Simulation summary

compound & space group & system & method & remark & result & measured \\
\hline
rock-salt yttrium mononitride & - & +1.6% [110] uniaxial strain & B3LYP & - & theoretical minimum direct band gap 2.045 eV & unstrained YN (Fm-3m): smallest direct gap 1.45 eV (powder, optical absorption edge) \\
orthorhombic NaEu$_{2}$AlP$_{2}$ & Ibam & - & PBE+U & - & lattice parameter along the a axis 7.741 Å; b-axis lattice constant 13.05 Å; lattice parameter c 6.174 Å & - \\
monoclinic Sn4SSeTe6 & Pm, #6 & - & rev-vdW-DF2 & - & ⟨d$_{NN}$⟩ (Sn site, 6-fold coordination) 3.095 Å & - \\
Mg4Se3Te & P3m1 & - & r²SCAN & doubtful: it includes the strain energy of another functional's geometry & formation energy -1.35 eV atom⁻¹ & - \\
orthorhombic NbV$_{3}$O$_{8}$ & Cmmm & [001], [010] shear strain component = +3.38% & GGA-PBEsol & - & average nearest-neighbor distance 1.929 Å; shortest bond length from V to its first coordination sphere 1.900 Å; distance from V to its farthest first-shell neighbor 1.968 Å & - \\
HfSi & Cmmm & on the lattice of TiSi & WC & without LO-TO splitting & maximum zone-center phonon frequency (no LO-TO splitting) 402 1/cm & - \\
monoclinic MoSn$_{2}$S$_{6}$ & C2/m & - & optB88-vdW & doubtful: it includes the strain energy of another functional's geometry & formation energy -0.60 eV atom⁻¹ & - \\
cubic MnTe$_{2}$ (manganese ditelluride) & Fd-3m & - & GGA-PBE & - & mass density 6.324 g cm⁻³; average nearest-neighbor distance 2.690 Å; lattice parameter along the a axis 10.92 Å; ⟨d$_{NN}$⟩ (Te site, 3-fold coordination) 2.690 Å & MnTe2 (Pa-3): density 6.15 g/cm³ (from lattice constant) \\
germanium-I & - & - & r²SCAN & - & volume 22.9 Å3/atom & volume 22.63 Å³/atom (diffraction) \\
Sb4Se3Te3 & - & sheet, +1.5% biaxial strain in its plane & PET-MAD-S 1.6 (machine-learned potential) & - & strain energy 2.980 meV per atom; average in-plane stress σ$_{2D}$ (+ tensile, − compressive) 1.041 N/m & - \\
orthorhombic ordered GeS$_{0.5}$Se$_{0.5}$ & Pmc2$_{1}$ & - & r²SCAN+rVV10 & - & volume 22.4 Å3/atom & - \\
trigonal HfW$_{4}$NbC$_{6}$ & P3m1 & constrained to the HfTa$_{4}$NbC$_{6}$ lattice & GGA-PBEsol & - & theoretical band gap E$_{g}$ 0.00 eV & - \\
orthorhombic CsAgMnO$_{3}$ & Cmcm & - & PBE+U & - & maximum atom-resolved spin moment 3.150 μB & - \\
Al$_{2}$GaInSe$_{6}$ & P$\bar{3}$m1 & - & DFT-LDA & - & mean density of states in a window of roughly ±0.2 eV centred on E$_{F}$ 0.371 states/eV per atom & - \\
trigonal Sn$_{2}$ZnTe$_{3}$ & P-3m1 & - & PET-MAD-S 1.6 (machine-learned potential) & - & elastic stiffness coefficient c$_{44}$ 21.56 GPa; ν$_{VRH}$ 0.339; aggregate compressional wave velocity V$_{P}$ 3.137 km s⁻¹; polycrystalline shear wave velocity 1.549 km s⁻¹; Debye temperature from elastic constants 168.3 K & - \\
rhombohedral Al$_{4}$HfZrC$_{5}$ & R3m & - & r²SCAN & - & volume 11.9 Å3/atom & - \\